Computed values

We ran r2SCAN+rVV10 on rock-salt GeS (at p = 2 GPa) and found that its cell length a is 5.318 angstrom, its density ρ is 4.623 g/cm^3, its mean nearest-neighbour (NN) spacing is 2.659 angstrom and its average nearest-neighbor distance at the 6-coordinate S site is 2.659 angstrom. When GeS (amorphous) at ambient pressure is measured, the density is 3.31 g/cm³ (freshly precipitated powder).
When Ag5Al4 (Immm) (+2.4% biaxial strain in the (010) plane) is calculated with r2SCAN, the cell length a is 3.973 angstrom, the lattice constant b is 8.455 angstrom, the lattice parameter c is 8.938 angstrom, the density ρ is 7.160 g/cm^3, the mean nearest-neighbour (NN) spacing is 2.805 angstrom and the d_min(Al–first shell) is 2.814 angstrom.
When C2H4N2O2 (P21/c, No. 14) (at p = 6 GPa) is calculated with HSE06+D3, the cell length a is 3.146 angstrom, the lattice constant b is 5.797 angstrom, the lattice parameter c is 8.440 angstrom, the density ρ is 1.993 g/cm^3, the mean nearest-neighbour (NN) spacing is 1.102 angstrom and the d_min(H–first shell) is 1.044 angstrom. When C2H4N2O2 (P21/c) is measured, a = 3.493, b = 6.195, c = 8.952 Å (single crystal, 100 K, single-crystal X-ray diffraction, on the paper's own axes).
When ZrSn2S4Se2 (Cm, No. 8) is calculated with HSE06+D3, the cell length a is 13.88 angstrom, the lattice constant b is 3.703 angstrom, the lattice parameter c is 9.055 angstrom, the density ρ is 4.583 g/cm^3, the mean nearest-neighbour (NN) spacing is 2.568 angstrom and the lattice angle β of the conventional cell is 106.8 deg.
We ran r2SCAN on Zr2MoGe6 (C222, No. 21) and found that its cell length a is 5.038 angstrom, its lattice constant b is 8.804 angstrom, its lattice parameter c is 6.896 angstrom, its density ρ is 7.754 g/cm^3 and its mean nearest-neighbour (NN) spacing is 2.678 angstrom.
We ran PBEsol on MnAlGe (Pmmn, No. 59) (parallel spin alignment) and found that its cell length a is 3.843 angstrom, its lattice constant b is 3.856 angstrom, its lattice parameter c is 5.819 angstrom, its density ρ is 5.952 g/cm^3 and its mean nearest-neighbour (NN) spacing is 2.504 angstrom. Measurements on MnAlGe (tetragonal, P4/nmm) find a density of 5.65 g/cm³.
When Zr4Pt2NiPd (Pm, No. 6) (+1.6% equibiaxial strain in (001)) is calculated with r2SCAN, the cell length a is 5.479 angstrom, the lattice constant b is 4.374 angstrom, the lattice parameter c is 6.226 angstrom, the density ρ is 10.24 g/cm^3, the mean nearest-neighbour (NN) spacing is 2.751 angstrom and the d_min(Pt–first shell) is 2.744 angstrom.
We ran r2SCAN+D3(BJ) on C28H30O2S2 (P-1, No. 2) and found that its cell length a is 4.980 angstrom, its lattice constant b is 7.759 angstrom, its lattice parameter c is 15.22 angstrom, its density ρ is 1.340 g/cm^3, its mean nearest-neighbour (NN) spacing is 1.167 angstrom and its d_min(S–first shell) is 1.699 angstrom. In experiments on C28H30O2S2 (P-1), a = 5.118, b = 7.873, c = 15.815 Å (single crystal, 293 K, single-crystal X-ray diffraction, on the paper's own axes).
We ran r2SCAN+D3(BJ) on ZrTiSe4 (P2/m) (-3% biaxial strain in the (001) plane) and found that its cell length a is 5.906 angstrom, its lattice constant b is 3.559 angstrom, its lattice parameter c is 6.424 angstrom, its density ρ is 5.596 g/cm^3, its mean nearest-neighbour (NN) spacing is 2.575 angstrom and its d_min(Zr–first shell) is 2.649 angstrom.
We ran r2SCAN on Ti2TaV3C4 (P-3m1) (at 8 GPa) and found that its cell length a is 3.006 angstrom, its lattice parameter c is 14.30 angstrom, its density ρ is 7.085 g/cm^3, its mean nearest-neighbour (NN) spacing is 2.046 angstrom, its d_min(Ta–first shell) is 2.208 angstrom and its maximum first-shell Ta–neighbour separation r_max is 2.208 angstrom.
We ran r2SCAN on α-CTa2 and found that its cell length a is 3.113 angstrom, its lattice parameter c is 4.947 angstrom, its density ρ is 14.95 g/cm^3, its mean nearest-neighbour (NN) spacing is 2.192 angstrom, its d_min(Ta–first shell) is 2.192 angstrom and its maximum first-shell Ta–neighbour separation r_max is 2.192 angstrom. In the lab, CTa2 (P-3m1) shows a = 3.091 Å (α, hexagonal) and a density of 15.1 g/cm³ (298 K).
When Ag2Sb2SeS5 (Cm, No. 8) (at p = 1.5 GPa) is calculated with r2SCAN, the cell length a is 14.24 angstrom, the lattice constant b is 3.784 angstrom, the lattice parameter c is 9.482 angstrom, the density ρ is 4.842 g/cm^3, the mean nearest-neighbour (NN) spacing is 2.481 angstrom and the d_min(Ag–first shell) is 2.540 angstrom.
We ran HSE06 on wurtzite-derived BeSiN2 (-0.75% equibiaxial strain in (001)) and found that its cell length a is 4.924 angstrom, its lattice constant b is 5.685 angstrom, its lattice parameter c is 4.670 angstrom, its density ρ is 3.308 g/cm^3, its mean nearest-neighbour (NN) spacing is 1.731 angstrom and its d_min(Si–first shell) is 1.725 angstrom. In the lab, BeSiN2 (Pna21) shows a = 4.977, b = 5.747, c = 4.674 Å (diffraction, on the paper's own axes). In the lab, unstrained BeSiN2 (Pna21) shows a density of 3.24 g/cm³ (298 K, X-ray).
When Ag2Li2TiS4 (I-42m, No. 121) is calculated with HSE06, the cell length a is 5.917 angstrom, the lattice parameter c is 10.95 angstrom, the density ρ is 3.515 g/cm^3, the mean nearest-neighbour (NN) spacing is 2.371 angstrom, the d_min(Ti–first shell) is 2.256 angstrom and the maximum first-shell Ti–neighbour separation r_max is 2.256 angstrom.
We ran r2SCAN on La2ScAlO6 (I4/m) and found that its cell length a is 5.524 angstrom, its lattice parameter c is 7.884 angstrom, its density ρ is 6.154 g/cm^3 and its mean nearest-neighbour (NN) spacing is 2.037 angstrom.
We ran PBEsol on Cr2Co3Sn2 (R3m, No. 160) (-1% equibiaxial strain in (0001)) and found that its cell length a is 4.085 angstrom, its lattice parameter c is 20.05 angstrom, its density ρ is 8.912 g/cm^3, its mean nearest-neighbour (NN) spacing is 2.475 angstrom, its d_min(Cr–first shell) is 2.440 angstrom and its maximum first-shell Cr–neighbour separation r_max is 2.833 angstrom.
We ran PBEsol on Sr2RuCoO6 (C2/m, No. 12) and found that its cell length a is 9.384 angstrom, its lattice constant b is 5.383 angstrom, its lattice parameter c is 5.481 angstrom, its density ρ is 6.370 g/cm^3, its mean nearest-neighbour (NN) spacing is 2.023 angstrom and its lattice angle β of the conventional cell is 125.7 deg.
When C4H4Cl2HgN2O (P21/c, No. 14) (at p = 6 GPa) is calculated with HSE06+D3, the cell length a is 9.690 angstrom, the lattice constant b is 3.970 angstrom, the lattice parameter c is 15.88 angstrom, the density ρ is 3.997 g/cm^3, the mean nearest-neighbour (NN) spacing is 1.383 angstrom and the d_min(C–first shell) is 1.074 angstrom.
We ran HSE06 on Al4CO4 (Cmc21, No. 36) (+2% equibiaxial strain in (001)) and found that its cell length a is 5.848 angstrom, its lattice constant b is 8.723 angstrom, its lattice parameter c is 8.941 angstrom, its density ρ is 2.679 g/cm^3, its mean nearest-neighbour (NN) spacing is 1.812 angstrom and its d_min(C–first shell) is 1.914 angstrom. In the lab, Al4CO4 (Cmc21) shows a = 5.76, b = 8.537, c = 9.121 Å (diffraction, on the paper's own axes).
We ran HSE06 on Ac2O3 (P-3m1, No. 164) (-3% equibiaxial strain in (0001)) and found that its cell length a is 3.954 angstrom, its lattice parameter c is 6.545 angstrom, its density ρ is 9.406 g/cm^3, its mean nearest-neighbour (NN) spacing is 2.481 angstrom, its d_min(O–first shell) is 2.402 angstrom and its maximum first-shell O–neighbour separation r_max is 2.798 angstrom. Experiment gives unstrained Ac2O3 (P-3m1) a density of 9.19 g/cm³ (printed as specific gravity). Experiment gives unstrained Ac2O3 (hexagonal, P-3m1) a = 4.08, c = 6.3 Å.
We ran r2SCAN on In2Ga2ZnCuO8 (Pm, No. 6) (uniaxial [010] strain of +2%) and found that its cell length a is 5.746 angstrom, its lattice constant b is 3.431 angstrom, its lattice parameter c is 8.517 angstrom, its density ρ is 6.336 g/cm^3, its mean nearest-neighbour (NN) spacing is 1.972 angstrom and its d_min(O–first shell) is 1.918 angstrom.
We ran PBEsol on Mn5ZnGa4 (P4/mmm, No. 123) (+0.8% equibiaxial strain in (001)) and found that its cell length a is 2.699 angstrom, its lattice parameter c is 17.58 angstrom, its density ρ is 8.024 g/cm^3, its mean nearest-neighbour (NN) spacing is 2.592 angstrom, its d_min(Zn–first shell) is 2.599 angstrom and its maximum first-shell Zn–neighbour separation r_max is 2.699 angstrom.
When Gd4NiIn6Ga6 (Im-3m, No. 229) is calculated with PBE+U, the cell length a is 9.064 angstrom.
When Ag2CdZn3Ga2S8 (P1) (+3% uniaxial strain along [010]) is calculated with r2SCAN, the cell length a is 6.381 angstrom, the lattice constant b is 6.881 angstrom, the lattice parameter c is 7.810 angstrom, the density ρ is 4.455 g/cm^3, the mean nearest-neighbour (NN) spacing is 2.343 angstrom and the d_min(Cd–first shell) is 2.521 angstrom.
We ran r2SCAN on OsSn2 (I4/mcm, No. 140) and found that its cell length a is 6.424 angstrom, its lattice parameter c is 5.754 angstrom, its density ρ is 11.96 g/cm^3, its mean nearest-neighbour (NN) spacing is 2.810 angstrom, its d_min(Os–first shell) is 2.810 angstrom and its maximum first-shell Os–neighbour separation r_max is 2.877 angstrom.
We ran HSE06 on RbZnCdBO3Cl2 (R3, No. 146) (at p = 0.5 GPa) and found that its cell length a is 5.113 angstrom, its lattice parameter c is 28.03 angstrom, its density ρ is 3.085 g/cm^3, its mean nearest-neighbour (NN) spacing is 1.960 angstrom and its average nearest-neighbor distance at the 6-coordinate Rb site is 3.306 angstrom.
We ran r2SCAN on Ta2W5 (C2/m, No. 12) and found that its cell length a is 9.624 angstrom, its lattice constant b is 4.528 angstrom, its lattice parameter c is 5.312 angstrom, its density ρ is 18.48 g/cm^3, its mean nearest-neighbour (NN) spacing is 2.758 angstrom and its lattice angle β of the conventional cell is 95.90 deg.
When Ca4Bi3SbO14 (C2/m, No. 12) is calculated with r2SCAN, the cell length a is 12.97 angstrom, the lattice constant b is 7.578 angstrom, the lattice parameter c is 7.634 angstrom, the density ρ is 6.165 g/cm^3, the mean nearest-neighbour (NN) spacing is 2.104 angstrom and the lattice angle β of the conventional cell is 125.5 deg.
We ran r2SCAN+D3(BJ) on HfSnS2Te2 (P-3m1, No. 164) (+2% equibiaxial strain in (0001)) and found that its cell length a is 3.874 angstrom, its lattice parameter c is 12.46 angstrom, its density ρ is 6.321 g/cm^3, its mean nearest-neighbour (NN) spacing is 2.748 angstrom, its d_min(Te–first shell) is 2.862 angstrom and its maximum first-shell Te–neighbour separation r_max is 2.862 angstrom.
When ZrMo2O8 (P-3m1) is calculated with HSE06+D3, the cell length a is 5.866 angstrom, the lattice parameter c is 6.078 angstrom, the density ρ is 3.769 g/cm^3, the mean nearest-neighbour (NN) spacing is 1.771 angstrom, the d_min(Zr–first shell) is 2.074 angstrom and the maximum first-shell Zr–neighbour separation r_max is 2.074 angstrom. In experiments on ZrMo2O8 (monoclinic, C2/c), the density is 4.771 g/cm³ (powder, X-ray density, X-ray diffraction).
We ran PBEsol on rhombohedral LaGaO3 and found that its cell length a is 5.526 angstrom, its lattice parameter c is 13.27 angstrom, its density ρ is 7.283 g/cm^3 and its mean nearest-neighbour (NN) spacing is 2.060 angstrom. Measurements on it find a = 5.543, c = 13.433 Å (diffraction). Measurements on LaGaO3 (perovskite, Pnma) find a density of 7.208 g/cm³ (from unit-cell volume).
We ran r2SCAN on WMoGeSi3 (P4mm) (+0.75% biaxial strain in the (001) plane) and found that its cell length a is 3.260 angstrom, its lattice parameter c is 7.894 angstrom, its density ρ is 8.644 g/cm^3, its mean nearest-neighbour (NN) spacing is 2.587 angstrom, its d_min(Ge–first shell) is 2.612 angstrom and its maximum first-shell Ge–neighbour separation r_max is 2.704 angstrom.